DFT results

DFT (PBEsol) gives AgBiO2 (P4mm) an average volume per atom of 14.9 Å3/atom.

DFT (PBEsol) predicts that NbTi2MoN4 (P4/mmm, no. 123) has an average volume per atom of 9.8 Å3/atom.

DFT (r2SCAN) predicts that CoAl (P213, no. 198) has an average volume per atom of 11.9 Å3/atom.

DFT (PBEsol) gives InCuO (C2/c, no. 15) (10 GPa) an average volume per atom of 14.8 Å3/atom.

DFT (PBE) predicts that Sn3Si2C (I-4m2, no. 119) has an average volume per atom of 24.1 Å3/atom.

DFT (PBE) gives Si5GeN8 (Pm, no. 6) (+2% (001) biaxial strain) an average volume per atom of 11.2 Å3/atom.

DFT (PBE) predicts that CoPtGeSi (Pm, no. 6) (+0.75% (001) biaxial strain) has an average volume per atom of 14.5 Å3/atom.

DFT (r2SCAN) predicts that Na3AsS4 (I-43m, no. 217) has an average volume per atom of 21.7 Å3/atom.

Experiment gives MgTi2O5 (Cmcm) at ambient pressure a volume of 11.37 Å³/atom (diffraction). PET-OMat-S (machine-learned potential) predicts that karrooite (MgTi2O5) (3 GPa) has an average volume per atom of 11.5 Å3/atom.

DFT (PBE) gives Pr3AlC (Pm-3m, no. 221) an average volume per atom of 24.8 Å3/atom.

PET-OMat-S (machine-learned potential) predicts that W2MoC3 (P-6m2, no. 187) (ε_[11-20] = +1%, uniaxial) has an average volume per atom of 10.6 Å3/atom.

SevenNet-l3i5 (machine-learned potential) predicts that Lu3In2P5 (C2/m) has an average volume per atom of 21.2 Å3/atom.

DFT (PBE) gives PtPdSi2 (Pmc21) an average volume per atom of 15.2 Å3/atom.

DFT (PBE) gives Ti2W2IrCu3 (I4mm, no. 107) an average volume per atom of 14.6 Å3/atom.

DFT (PBEsol) predicts that SnZnSeTe (R3m, no. 160) has an average volume per atom of 24.3 Å3/atom.

DFT (LDA) predicts that InAl2Sb3 (I-4m2) has an average volume per atom of 30.3 Å3/atom.

DFT (PBE) gives CoAl2 (P-3m1, no. 164) an average volume per atom of 13.7 Å3/atom.

In experiments on CdSe (P63mc), the volume is 28.05 Å³/atom (diffraction). PET-OMAD-S (machine-learned potential) gives wurtzite CdSe an average volume per atom of 28.2 Å3/atom.

DFT (LDA) predicts that Zn6SeTe5 (P3m1, no. 156) has an average volume per atom of 26.4 Å3/atom.

DFT (PBEsol) predicts that GaAlN2 (P3m1, no. 156) (ε_[0001] = +1%, uniaxial) has an average volume per atom of 11.0 Å3/atom.

GFN1-xTB (tight binding) gives W2Mo2S7Se (Pm, no. 6) (-2.4% (001) biaxial strain) (remark: doubtful: it relaxed to a cell whose proportions differ from the given one's by over 8%) an average volume per atom of 16.8 Å3/atom.

DFT (PBE) predicts that TaVC2 (P-6m2, no. 187) has an average volume per atom of 12.1 Å3/atom.

DFT (PBEsol) gives Pt3Ni3P2 (P-4m2, no. 115) an average volume per atom of 12.7 Å3/atom.

MACE-MPA-0 (machine-learned potential) predicts that Sr2ZrTiO6 (Pmm2, no. 25) has an average volume per atom of 13.8 Å3/atom.